[r2SCAN] tetragonal ZnRhLa₆ (I4/mmm): bulk modulus B = 38 GPa
[r²SCAN+rVV10] rhombohedral calcium subnitride (R3̄m): C11 = 109 GPa, C12 = 29.7 GPa, C13 = 5.9 GPa, C33 = 59.4 GPa, C44 = 3.5 GPa, C14 = -1.3 GPa
[r2SCAN] Ba3Mg7Al2 (R-3m): reflectivity (450 nm) = 62 %, reflectivity (550 nm) = 65 %, reflectivity (633 nm) = 60 %, reflectivity (650 nm) = 61 %
[r2SCAN] orthorhombic Co₄Mn₃Ge₆ (Cmm2): logarithmic volume derivative of the magnetic moment = 1.21, K = 142 GPa
[r²SCAN+rVV10] rhombohedral IrBa₂Si (R3m) (remark: metallic, and in good metals electrons carry most of the heat): Pugh ratio (K/G) = 4.02, longitudinal speed of sound = 2.38 km/s, transverse sound velocity = 1.03 km/s, Debye sound velocity vD = 1.16 km/s, Debye temperature (ΘD) = 106 K, minimal lattice thermal conductivity (k_min) = 0.23 W m⁻¹ K⁻¹
[r²SCAN+U] 8H-barium manganese trioxide (P6₃/mmc): maximum spin moment within an atomic sphere = 2.57 μB, total energy of the lowest non-AM ordering minus that of the lowest AM ordering = -9.5 meV per magnetic atom [experiment: BaMnO3 (P63cm): ordered moment 1.31 μB (for Mn, at 1.7 K, by neutron diffraction, on a powder)]
[r2SCAN] monoclinic Co₂La₂P₂N (C2/m): lanthanum 5d density of states at the Fermi energy per eV per lanthanum atom = 0.43, lanthanum 4f density of states at the Fermi energy per eV per lanthanum atom = 0.14, cobalt 3d density of states at the Fermi energy per eV per cobalt atom = 1.19, phosphorus 3p density of states at the Fermi energy per eV per phosphorus atom = 0.38, nitrogen 2p density of states at the Fermi energy per eV per nitrogen atom = 0.35
[r2SCAN] orthorhombic In₄RuCa (Pmma): C44 = 44.1 GPa, C55 = 28.0 GPa, C66 = 45.2 GPa
[r²SCAN+rVV10] KZrPS5 (C2/m): me* along b = 0.62 m0, effective electron mass at 5° to the a direction = 4.5 m0, electron mass 5° off the ab-plane normal = 14 m0
[HSE06] spinel Rh₂CoS₄: calculated band gap = 1.44 eV
[r²SCAN+U] rhombohedral Fe₂MgBiO₆ (R3): C11 = 283 GPa, C12 = 133 GPa, C13 = 102 GPa, C33 = 219 GPa, C44 = 69.8 GPa, C14 = 9.6 GPa
[r²SCAN+U] rhombohedral lanthanum cobalt manganese oxide: average volume of lanthanum atoms by Bader partitioning = 17.3 Å³, average volume of cobalt atoms by Bader partitioning = 8.2 Å³, average volume of manganese atoms by Bader partitioning = 6.5 Å³, average volume of oxygen atoms by Bader partitioning = 11.4 Å³
[r²SCAN+rVV10] monoclinic PdF₅ (C2/c): C11 = 39.9 GPa, C12 = 11.1 GPa, C13 = 23.4 GPa, C22 = 40.6 GPa, C23 = 16.4 GPa, C33 = 117 GPa
[r2SCAN] monoclinic SrK₂P₂O₇ (P2₁/c): band gap Eg neglecting spin-orbit coupling (r2SCAN) = 5.62 eV
[r2SCAN] monoclinic Sn₄Ga₂In₅ (C2/m): 5s orbital population per In atom (occupied states) = 1.3, EF-referenced center of mass of the occupied In 5s partial DOS = -4.74 eV, 5p orbital population per In atom (occupied states) = 1.7, EF-referenced center of mass of the occupied In 5p partial DOS = -3.56 eV, 4s orbital population per Ga atom (occupied states) = 1.3, EF-referenced center of mass of the occupied Ga 4s partial DOS = -5.52 eV
[HSE06] CoO2 (C2/m): calculated band gap = 1.02 eV
[r2SCAN] hexagonal NbGaS₂ (P6̄m2): 4s orbital population per Ga atom (occupied states) = 1.4, EF-referenced center of mass of the occupied Ga 4s partial DOS = -5.08 eV, 4p orbital population per Ga atom (occupied states) = 1.5, 4d orbital population per Nb atom (occupied states) = 4.2, 3p orbital population per S atom (occupied states) = 4.4, EF-referenced center of mass of the occupied S 3p partial DOS = -3.90 eV
[r2SCAN] orthorhombic PdYb₂Ge₆ (Amm2): volume-normalized absorption cross section of a small nanosphere in water (400–700 nm) = 16 μm²/μm³, volume-normalized absorption cross section of a small nanosphere in water (700–1350 nm) = 4.2 μm²/μm³
[r²SCAN+rVV10] orthorhombic Sr₂As₃ (Pnna): strontium 4d density of states at the Fermi energy per eV per strontium atom = 0.12, arsenic 4s density of states at the Fermi energy per eV per arsenic atom = 0.029, arsenic 4p density of states at the Fermi energy per eV per arsenic atom = 0.28
[r2SCAN] Nb5RuPt4 (P4/mmm): imaginary part of the interband dielectric function at 0.5 eV = 95, imaginary part of the interband dielectric function at 0.75 eV = 63, imaginary part of the interband dielectric function at 1 eV = 37, imaginary part of the interband dielectric function at 1.25 eV = 35, imaginary part of the interband dielectric function at 1.5 eV = 35, imaginary part of the interband dielectric function at 2 eV = 33
[r2SCAN] orthorhombic zinc diphosphide (Pna2₁): electron density-of-states effective mass = 1.4 m0, electron effective density of states (Nc) at room temperature = 4e+19 cm⁻³, CB1–CB2 separation = 0.00 eV, mh = 0.53 m0, effective hole mass for density of states calculations = 1.4 m0, effective DOS Nv (T = 300 K) = 4e+19 cm⁻³ [experiment: ZnP2 (P21/c): hole mass 4.27 m_e (along a, exciton reflectivity and transmission spectra)]
[r2SCAN] trigonal Ga₆RhMg₂ (P3̄m1): ħω_p = 5.31 eV, rms Fermi velocity ⟨v_F²⟩^(1/2) = 7.47 ×10⁵ m/s, ρλ = 14.3 ×10⁻¹⁶ Ω m², minimum plasma frequency = 4.88 eV, maximum plasma energy ħω_p = 5.52 eV, ρλ product along the best axis = 13.7 ×10⁻¹⁶ Ω m²
[r²SCAN+rVV10] orthorhombic UNd₂Se₅ (Pnma): C11 = 95.6 GPa, C12 = 52.4 GPa, C13 = 42.1 GPa, C22 = 132 GPa, C23 = 47.1 GPa, C33 = 117 GPa
[r2SCAN] triclinic Ga₂O₅P (P1̄): 2p orbital population per O atom (occupied states) = 5.0, occupied O 2p band centre relative to the VBM = -3.60 eV